Calculated properties

Cd3HgS2Se2 [No. 25], (100) plane strained biaxially by -1.5% | PBE+D3(BJ) | harmonic mean of the directional hole effective masses: 0.155 m₀ | elastic strain energy: 2.857 meV/atom | ⟨σ∥⟩ (tension positive): -1.107 GPa
MnFeP2S6, 2D sheet | GGA-PBEsol | theoretical E_gap: 0.00 eV
Ag11CuSn4 [No. 25], +2.4% biaxial strain in (001), no Poisson relaxation | GGA-PBE | ⟨σ∥⟩ (tension positive): 3.601 GPa
K4SnO4 [No. 2], (001) plane strained biaxially by -1% | MACE-MPA-0 (machine-learned potential) | mean atomic volume: 20.9 Å³/atom [measured: unstrained K4SnO4 (P-1): volume 19.83 Å³/atom (diffraction)]